Computed values

Calculations on orthorhombic ZrVSiGe in Pmm2, #25 with PBE yield a volume per atom of 16.7 Å³ per atom.

Calculations on wurtzite CdTe in P63mc with MACE-MPA-0 (machine-learned potential) yield a volume per atom of 36.9 Å³ per atom. When CdTe (F-43m) is measured, the volume is 34.01 Å³/atom (diffraction).